mBJ gives LiBPbO4 [I-4] an orientationally averaged effective hole mass (harmonic average) of 3.193 m_e.

PET-OMat-S (machine-learned potential) gives alpha-Ti [P63/mmc] (+4.5% uniaxial strain along [11-20]) a cell volume per atom of 17.6 Å³/atom. In experiments on unstrained Ti (P63/mmc), the volume is 17.66 Å³/atom (diffraction).